{"formula": "tetragonal magnesium difluoride", "xc": "LDA", "stiffness matrix element C33 [GPa]": 215, "stiffness matrix element C44 [GPa]": 55.4, "stiffness matrix element C66 [GPa]": 107, "measured": "C33 = 205.3 GPa (298 K, ultrasonic pulse superposition), C44 = 55.4 GPa (single crystal), C66 = 97.8 GPa (single crystal, 298 K, ultrasonic pulse)"}
{"formula": "zirconium dodecaboride", "sg": "Fm3̄m, No. 225", "xc": "rev-vdW-DF2", "shear modulus (isotropic average) [GPa]": 206, "isotropic modulus of elasticity E [GPa]": 478, "polycrystalline Poisson's ratio ν": 0.161, "stiffness matrix element C11 [GPa]": 437, "stiffness matrix element C12 [GPa]": 134, "stiffness matrix element C13 [GPa]": 134, "measured": "C11 = 443 GPa (low-temperature measurement), C12 = 129 GPa (low-temperature measurement)"}